At the r2SCAN meta-GGA level, MgPdSn (space group Pnma) shows an atomic volume of 20 A^3/atom.
At the r2SCAN meta-GGA level, monoclinic CoUSb2 (space group C2/m) shows an atomic volume of 23 A^3/atom.
At the r²SCAN+rVV10 level, Hf2Ga (space group I4/mcm) shows an atomic volume of 19 A^3/atom. In the lab, it shows a volume of 19.74 Å³/atom (diffraction).
According to r2SCAN meta-GGA, spinel cadmium cobaltite has an atomic volume of 10 A^3/atom.